At the DFT (PBEsol) level, CN2Zn in R-3m, no. 166 shows a single-crystal elastic constant C33 of 414.6 GPa, a single-crystal elastic constant C44 of 10.09 GPa and a Poisson's ratio (Voigt–Reuss–Hill average) of 0.380.
According to DFT (PBEsol), NaLaYAg in P4mm has a single-crystal elastic constant C33 of 27.73 GPa, a single-crystal elastic constant C44 of 20.55 GPa, an intraband plasma frequency ωp (isotropic average) of 2.832 eV, an in-plane Drude plasma frequency of 3.030 eV, a Drude ħω_p (c-axis component) of 2.387 eV and an orientation-averaged ρλ product of 18.28 10⁻¹⁶ Ω m².
According to DFT (PBEsol), SrPtSi3 in I4mm has a single-crystal elastic constant C33 of 187.2 GPa, a single-crystal elastic constant C44 of 66.24 GPa, a Poisson's ratio (Voigt–Reuss–Hill average) of 0.280, a polycrystalline longitudinal sound velocity of 5.227 km/s, a polycrystalline transverse sound velocity of 2.891 km/s and a θD from the mean sound velocity of 364.8 K. When it is measured, the Debye temperature is 343 K (polycrystal, calorimetric, low-temperature heat capacity).
At the PBEsol0+SOC level, BaCdO2 in P3121 shows a single-crystal elastic constant C33 of 106.3 GPa, a single-crystal elastic constant C44 of 19.48 GPa, a Poisson's ratio (Voigt–Reuss–Hill average) of 0.388, a polycrystalline longitudinal sound velocity of 4.207 km/s, a polycrystalline transverse sound velocity of 1.802 km/s and a θD from the mean sound velocity of 227.6 K.
At the HSE06+D3(BJ) level, Se6Ti2Zr in P-3m1, no. 164 shows a single-crystal elastic constant C33 of 63.68 GPa, a single-crystal elastic constant C44 of 24.58 GPa and a Poisson's ratio (Voigt–Reuss–Hill average) of 0.184.
According to rev-vdW-DF2, BaBiBrCa in R-3m, no. 166 has a single-crystal elastic constant C33 of 37.92 GPa, a single-crystal elastic constant C44 of 17.43 GPa, a Poisson's ratio (Voigt–Reuss–Hill average) of 0.298, a polycrystalline longitudinal sound velocity of 3.035 km/s, a polycrystalline transverse sound velocity of 1.629 km/s and a θD from the mean sound velocity of 157.5 K.
At the DFT (PBEsol) level, NOTa4 in I-4m2, no. 119 shows a single-crystal elastic constant C33 of 432.3 GPa, a single-crystal elastic constant C44 of 93.31 GPa, an intraband plasma frequency ωp (isotropic average) of 4.875 eV, an in-plane Drude plasma frequency of 5.031 eV, a Drude ħω_p (c-axis component) of 4.546 eV and an orientation-averaged ρλ product of 11.72 10⁻¹⁶ Ω m².
At the rVV10 level, Se4Te2Ti3 in P3m1, no. 156 shows a single-crystal elastic constant C33 of 43.62 GPa, a single-crystal elastic constant C44 of 12.34 GPa and a Poisson's ratio (Voigt–Reuss–Hill average) of 0.257.
At the DFT (PBEsol) level, CaGaHf in P4/nmm, no. 129 shows a single-crystal elastic constant C33 of 81.81 GPa, a single-crystal elastic constant C44 of 24.45 GPa, an intraband plasma frequency ωp (isotropic average) of 3.090 eV, an in-plane Drude plasma frequency of 3.650 eV, a Drude ħω_p (c-axis component) of 1.412 eV and an orientation-averaged ρλ product of 19.29 10⁻¹⁶ Ω m².
According to DFT (PBEsol), B2Rh3Sc in P6/mmm, no. 191 has a single-crystal elastic constant C33 of 335.3 GPa, a single-crystal elastic constant C44 of 117.7 GPa, a Poisson's ratio (Voigt–Reuss–Hill average) of 0.295, a polycrystalline longitudinal sound velocity of 6.836 km/s, a polycrystalline transverse sound velocity of 3.689 km/s and a θD from the mean sound velocity of 530.0 K.
According to DFT (PBEsol), HgMgSeTe in R3m, no. 160 has a single-crystal elastic constant C33 of 60.87 GPa, a single-crystal elastic constant C44 of 11.15 GPa, a Poisson's ratio (Voigt–Reuss–Hill average) of 0.354, a polycrystalline longitudinal sound velocity of 3.193 km/s, a polycrystalline transverse sound velocity of 1.517 km/s and a θD from the mean sound velocity of 162.8 K.
According to HSE06 hybrid DFT, MoAlB4 in P6/mmm has a single-crystal elastic constant C33 of 455.2 GPa, a single-crystal elastic constant C44 of 74.60 GPa, a Poisson's ratio (Voigt–Reuss–Hill average) of 0.266, a polycrystalline longitudinal sound velocity of 8.941 km/s, a polycrystalline transverse sound velocity of 5.049 km/s and a θD from the mean sound velocity of 818.1 K.
According to DFT (PBEsol), Sn2CGe in P3m1 has a single-crystal elastic constant C33 of 159.7 GPa, a single-crystal elastic constant C44 of 32.25 GPa, a Poisson's ratio (Voigt–Reuss–Hill average) of 0.304, an estimated Vickers hardness (empirical correlation) of 5.072 GPa, a polycrystalline longitudinal sound velocity of 4.402 km/s and a polycrystalline transverse sound velocity of 2.335 km/s.
According to DFT (PBEsol), Ba2O6SnZr in P4/mmm, no. 123 has a single-crystal elastic constant C33 of 308.4 GPa, a single-crystal elastic constant C44 of 88.88 GPa, a Poisson's ratio (Voigt–Reuss–Hill average) of 0.245, a polycrystalline longitudinal sound velocity of 6.530 km/s, a polycrystalline transverse sound velocity of 3.793 km/s and a θD from the mean sound velocity of 515.9 K.
At the DFT (PBEsol) level, CsSnO6I in P312 shows a single-crystal elastic constant C33 of 47.93 GPa, a single-crystal elastic constant C44 of 11.71 GPa, a Poisson's ratio (Voigt–Reuss–Hill average) of 0.310, a polycrystalline longitudinal sound velocity of 4.036 km/s, a polycrystalline transverse sound velocity of 2.119 km/s and a θD from the mean sound velocity of 267.6 K.
According to DFT (PBEsol), Cs3H4KS4 in R3m, no. 160 has a single-crystal elastic constant C33 of 11.31 GPa, a single-crystal elastic constant C44 of 8.03 GPa, a maximum phonon frequency at Γ (simulation cell) of 2572 cm^-1, an E_mix (ref. KHS and CsHS, both R3m) of 14.46 meV/atom, a Poisson's ratio (Voigt–Reuss–Hill average) of 0.372 and a polycrystalline longitudinal sound velocity of 2.427 km/s.
At the DFT (PBEsol) level, Ga2MoVZr2 in P-4m2, no. 115 shows a single-crystal elastic constant C33 of 291.0 GPa, a single-crystal elastic constant C44 of 92.05 GPa and a Poisson's ratio (Voigt–Reuss–Hill average) of 0.325.
According to vdW-DF, CsKRb2Te2 in P-3m1, no. 164 has a single-crystal elastic constant C33 of 17.66 GPa, a single-crystal elastic constant C44 of 8.07 GPa, a Poisson's ratio (Voigt–Reuss–Hill average) of 0.311, a polycrystalline longitudinal sound velocity of 2.546 km/s, a polycrystalline transverse sound velocity of 1.332 km/s and a θD from the mean sound velocity of 124.8 K.
According to DFT (PBEsol), Ta4SbC2As in P-6m2 has a single-crystal elastic constant C33 of 359.0 GPa, a single-crystal elastic constant C44 of 132.0 GPa, a Poisson's ratio (Voigt–Reuss–Hill average) of 0.279, a polycrystalline longitudinal sound velocity of 5.220 km/s, a polycrystalline transverse sound velocity of 2.889 km/s and a θD from the mean sound velocity of 391.2 K.
According to DFT (PBEsol), Ag3Pt4 in I4/mmm, no. 139 has a single-crystal elastic constant C33 of 241.8 GPa, a single-crystal elastic constant C44 of 68.23 GPa, a Poisson's ratio (Voigt–Reuss–Hill average) of 0.365, a polycrystalline longitudinal sound velocity of 4.064 km/s, a polycrystalline transverse sound velocity of 1.871 km/s and a θD from the mean sound velocity of 251.2 K.
According to DFT (PBEsol), C2Nb4SSn in P-6m2, no. 187 has a single-crystal elastic constant C33 of 307.6 GPa, a single-crystal elastic constant C44 of 112.2 GPa, a Poisson's ratio (Voigt–Reuss–Hill average) of 0.281, a polycrystalline longitudinal sound velocity of 6.414 km/s, a polycrystalline transverse sound velocity of 3.540 km/s and a θD from the mean sound velocity of 481.9 K.
According to r2SCAN meta-GGA, AlNi3Ti2 in P4/mmm, no. 123 has a single-crystal elastic constant C33 of 226.3 GPa, a single-crystal elastic constant C44 of 74.47 GPa and a Poisson's ratio (Voigt–Reuss–Hill average) of 0.392.
At the DFT (PBEsol) level, Cu5W in P-62m, no. 189 shows a single-crystal elastic constant C33 of 335.4 GPa, a single-crystal elastic constant C44 of 54.10 GPa, an intraband plasma frequency ωp (isotropic average) of 3.067 eV, an in-plane Drude plasma frequency of 3.054 eV, an orientation-averaged ρλ product of 19.18 10⁻¹⁶ Ω m² and a ρλ perpendicular to the c-axis of 21.27 10⁻¹⁶ Ω m².
According to DFT (PBEsol), SnZr2 in I4/mcm, no. 140 has a single-crystal elastic constant C33 of 228.0 GPa, a single-crystal elastic constant C44 of 92.93 GPa, an intraband plasma frequency ωp (isotropic average) of 3.349 eV, an in-plane Drude plasma frequency of 2.768 eV, a Drude ħω_p (c-axis component) of 4.281 eV and an orientation-averaged ρλ product of 22.08 10⁻¹⁶ Ω m².